DFT results

At the PBEsol level, B substituting for C in TiTaCN [R3m] (1 in 7) shows a substitution energy E_sub of 0.58 eV. At the MACE-MPA-0 (machine-learned potential) level, a neutral Zr vacancy in HfZrNi2Al2 [P-62m] (36-atom cell, from the pure elements) shows an E_form of 3.43 eV. According to r2SCAN+D3(BJ)-ATM, a (110) slab of tetragonal ScInN2 [P4/mmm] (film 11.5 angstroms in thickness) has an E_vac − E_VBM of 3.84 eV. According to PBEsol, D019 WIr3 [P63/mmc] has an E_f of -0.36 eV atom⁻¹. According to PBEsol, a (010) slab of orthorhombic SnS [Pnma] (film 8.0 angstroms in thickness) has an avg. NN distance rNN of 2.555 angstrom, a slab thickness between the outermost nuclei of 5.908 angstrom and a shortest interatomic distance d_min of 2.510 angstrom. According to LDA, trigonal KNaTeO3 [P3] (remark: doubtful: it includes the strain energy of another functional's geometry) has an E_f of -1.71 eV atom⁻¹. At the PBEsol level, Cl substituting for B in V5B2Si [I4/mcm] (12.5% Cl) shows a DOS near EF (about ±0.4 eV) of 0.427 states/eV per atom. At the PET-OMat-S (machine-learned potential) level, a (11-20) slab of rhombohedral Ga2AlB2P5 [R3m] (film 3.6 angstroms in thickness) shows a γ_surf of 0.42 J m⁻². At the LDA level, trigonal BAs [P3m1] shows an effective mass of electrons of 0.34 m0. According to PBE, stishovite (SiO2) [P42/mnm] has a lattice parameter a of 4.227 angstrom, a cell length c of 2.689 angstrom, a ρ of 4.152 g/cm3, an avg. NN distance rNN of 1.772 angstrom and a shortest interatomic distance d_min of 1.772 angstrom. In the lab, it shows a = 4.179, c = 2.665 Å (powder) and a density of 4.3 g/cm³ (stishovite, approximate). According to HSE06@PBE, InAl2As3 [I-4m2] has a calculated Eg^dir of 1.775 eV. At the PBE level, a (010) slab of orthorhombic BaSr [Cmmm] (film 6.7 angstroms in thickness) (remark: doubtful: it includes the strain energy of another functional's geometry) shows a γ_surf of 0.34 J m⁻². According to LDA, a (010) slab of orthorhombic Ga3As2Sb [Imm2] (film 6.3 angstroms in thickness) (remark: doubtful: it includes the strain energy of another functional's geometry) has a γ_surf of 0.79 J m⁻². According to HSE06@PBE, the (100) surface of monoclinic InGaO3 [C2/m] (19.4 Å film) (remark: doubtful: differences from other cells or methods may come from unequal k-meshes, smearings or other settings) has a calculated Eg^dir of 3.097 eV. Experiment gives bulk InGaO3 (β-Ga2O3 type, C2/m) a band gap of 3.3 eV (approximate). At the PBE level, Se substituting for As (next to 2 Ge and 1 Si) in a sheet of Ge3Si3P4As2 (1 in 6) (remark: doubtful) shows a work function φ of 3.89 eV. According to PBE, monoclinic CoNiSi4 [C2/m] has a lattice parameter a of 12.62 angstrom, a unit cell dimension b of 3.799 angstrom, a cell length c of 6.598 angstrom, a ρ of 4.902 g/cm3, an avg. NN distance rNN of 2.313 angstrom and a β (conventional cell) of 99.94 degrees.